{"compound": "HfSi2O6", "space_group": "C222, No. 21", "system": "at 12 GPa", "method": "DFT-PBE", "volume per atom [Å^3/atom]": 15.1}
{"compound": "orthorhombic PtSi", "space_group": "Pnma, No. 62", "system": "-0.8% uniaxial strain along [001]", "lab value": "unstrained PtSi (Pnma): volume 14.79 Å³/atom (diffraction)", "method": "DFT-PBE", "volume per atom [Å^3/atom]": 15.3}
{"compound": "Hf2N", "space_group": "P42/mnm", "system": "+1% uniaxial strain along [001]", "method": "DFT-PBE", "volume per atom [Å^3/atom]": 15.6}
{"compound": "Ba2TiRuO6", "space_group": "Fm-3m, No. 225", "system": "started as I4/m", "method": "SevenNet-l3i5 (machine-learned potential)", "volume per atom [Å^3/atom]": 13.2}